Computed values

formula, symmetry, system, theory, remark, computed band gap [eV], measured
high quartz (SiO2), -, -, HSE06@PBE, -, 7.45, "SiO2 (amorphous, fused silica): band gap 9.0 eV (298 K)"
ordered Ga1.5Al0.5O3, R3, -, r²SCAN, -, 3.70, "Ga1.5Al0.5O3 (alloy, monoclinic beta, C2/m): band gap 5.15 eV (film, XPS energy loss onset)"
ordered Na1.5Li0.5ZnS2, Imm2, -, GGA-PBEsol, -, 1.49, -
2H-AgGaO2, -, "-3.6% biaxial strain in the (0001) plane, other dimensions held", rSCAN, -, 1.08, unstrained AgGaO2 (R-3m): optical gap 2.38 eV (optical onset)
P4O3S3, C2, -, optB88-vdW, -, 2.10, -
ScBN2, R3m, on the lattice of InBN2, GGA-PBEsol, -, 2.45, -
CO2, P6_422, -, GW (G₀W₀@PBE), -, 9.26, -
orthorhombic RuB2, -, +2% uniaxial strain along [001], SCAN, -, 0.00, "unstrained RuB2 (orthorhombic layered, puckered boron honeycomb, Pmmn): band gap 0 eV (metallic, no gap)"
ordered In0.75Ga0.25N, Cm, Cm order with 46% unlike pairs, GGA-PBEsol, doubtful: it relaxed to a cell whose proportions differ from the given one's by over 8%, 0.08, -
HfPtS2Se2, P3m1, -1% uniaxial strain along [1-100], LDA, -, 0.42, -
HfTiVN3, P3m1, +1.6% biaxial strain in the (10-10) plane, GGA-PBE, -, 0.00, -
PbSrTi2O6, Fm-3m, -, GGA-PBE, -, 1.87, Pb0.5Sr0.5TiO3 (alloy): optical gap 3.55 eV (film)